Task: estimate the PET-MAD-S 1.6 (machine-learned potential) result for K5HCl4 (R-3m).
Answer: Voigt–Reuss–Hill shear modulus 11.02 GPa, isotropic Young's modulus in the Voigt–Reuss–Hill (VRH) scheme 27.34 GPa, elastic tensor component C11 30.76 GPa, elastic tensor component C12 9.60 GPa, elastic tensor component C13 12.15 GPa and elastic tensor component C33 28.28 GPa

Q: What does GGA-PBEsol give for tetragonal CoMn4Ta5 (P4/mmm, tetragonal) (at a pressure of 16 GPa)?
A: The spectral reflectance at 589 nm is 60.38 %, the refractive index at 589 nm is 5.027, the 589 nm extinction coefficient is 3.798, the refractive index at 193 nm is 1.432 and the 193 nm extinction coefficient is 3.233.

Task: estimate the vdW-DF result for trigonal Cu4Ni5SbSn2 (P3m1, trigonal).
Answer: DOS near EF (about ±0.4 eV) 0.571 states/eV per atom

Q: What does HSE06 hybrid DFT give for hexagonal Co6PtRh (P-6m2, hexagonal) (remark: doubtful: it includes the strain energy of another functional's geometry)?
A: The heat of formation is -0.14 eV per atom.

Task: estimate the optB86b-vdW result for rhombohedral AsTe2 (R-3m, rhombohedral).
Answer: atomic volume 27.8 Å^3/atom

Q: What does vdW-DF2 give for trigonal Cr4Mo2V3 (P-3m1, trigonal) (applied [1-100]–[11-20] shear of +3%)?
A: The calculated bandgap is 0.00 eV.

Q: What does HSE06 hybrid DFT give for Fe7Ni (Pmmm) (-0.75% biaxial strain in the (001) plane)?
A: The atomic volume is 12.1 Å^3/atom.

Task: estimate the MACE-MPA-0 (machine-learned potential) result for hexagonal FePdS2 (P-6m2, hexagonal) (under uniaxial strain of -3% in the [0001] direction).
Answer: atomic volume 15.3 Å^3/atom

Task: estimate the HSE12s result for tetragonal MnNb8 (I4/mmm, tetragonal).
Answer: atomic volume 17.1 Å^3/atom

Q: What does r2SCAN meta-GGA give for KPbBr3 (Pnma)?
A: The crystallographic density Dx is 4.798 g/cm^3, the average nearest-neighbour interatomic distance is 3.083 Å, the lattice constant a is 8.560 Å, the unit-cell parameter b is 4.535 Å, the cell parameter along the c axis is 17.33 Å and the K-site bond length averaged over the 9 nearest neighbours is 3.554 Å.

Task: estimate the LAK result for delafossite AlCuO2 (R-3m, rhombohedral).
Answer: atomic volume 10.2 Å^3/atom
When AlCuO2 (R-3m) is measured, the volume is 10.04 Å³/atom (diffraction).

Q: What does GGA-PBEsol give for MnPd3Ni4 (Immm)?
A: The DOS near EF (about ±0.2 eV) is 1.198 states/eV per atom, the spin polarization around the Fermi energy is -65.05 % and the largest local magnetic moment (spin contribution) is 3.652 μB.

Q: What does GGA-PBEsol give for tetragonal AuMgRbTe2 (I-4m2, tetragonal)?
A: The calculated bandgap is 0.81 eV.

Task: estimate the evGW0@r²SCAN result for SrCa2Ga4O9 (R32).
Answer: calculated smallest direct gap 4.596 eV

Q: What does GGA-PBEsol give for PrNiO2 (P4/mmm)?
A: The DOS near EF (about ±0.2 eV) is 1.916 states/eV per atom, the average vF is 0.877 10⁵ m/s, the spin polarization around the Fermi energy is 86.46 % and the largest local magnetic moment (spin contribution) is 1.882 μB.

Q: What does r²SCAN+D3(BJ) give for CdI2-type S2Si?
A: The heat of formation is -0.74 eV per atom.
Measurements on S2Si (Ibam) find a formation enthalpy of -250.6 kJ/mol (298 K).